- SnGeS₂ (P4/mmm): DFT-PBE volume 23 Å³ per atom
- PbS, sheet, on the lattice of SnS: DFT-PBEsol (remark: doubtful) ionization energy 4.2 eV
- Ru₄SbP (P4mm): DFT-r2SCAN density 10.10 g/cm³, mean distance to the nearest neighbour 2.368 Å, lattice constant a 3.853 Å, lattice constant c 6.166 Å, mean distance from the Sb site to its 9 nearest neighbours 2.717 Å
- InGaAlP₃ (Cm): MACE-MPA-0 (machine-learned potential) lowest optical phonon at the zone centre (negative if imaginary) 64.99 cm⁻¹
- Na2TaNbO6 (R3): TPSS (remark: doubtful) hole mass (harmonic mean over directions) 3.114 m_e
- W₄Nb (R-3m): DFT-PBEsol density 17.19 g/cm³, mean distance to the nearest neighbour 2.739 Å, lattice constant a 4.489 Å, lattice constant c 13.75 Å, mean distance from the Nb site to its 8 nearest neighbours 2.756 Å
- AlBP₂ (R3m): DFT (LDA) lowest optical phonon at the zone centre (negative if imaginary) 131.1 cm⁻¹
- In₅AlN₆ (P31m): DFT (LDA) volume 14 Å³ per atom
- marcasite-type ruthenium diantimonide (Pnnm), +2% biaxial strain in the (001) plane: TPSS (remark: doubtful: the gap is so narrow that the bands may be crossed or inverted) theoretical smallest direct gap 0.518 eV; vs measured: unstrained RuSb2 (orthorhombic marcasite-type, Pnnm): smallest direct gap 0.79 eV (single crystal, along c, infrared reflectivity)
- magnesium metagermanate (R32): MACE-MPA-0+D3(BJ) (machine-learned potential) volume 10 Å³ per atom; vs measured: MgGeO3 (C2/c): volume 10.88 Å³/atom (293 K, diffraction)
- BST 50/50 (Cm): DFT-r2SCAN static dielectric constant 69; vs measured: Ba0.5Sr0.5TiO3 (alloy, Pm-3m): static permittivity 1164 (dielectric measurement at 1 kHz)
- SnSi₄C₅ (R3m), -0.5% biaxial strain in the (0001) plane: GFN1-xTB (tight binding) electron effective mass 0.67 electron masses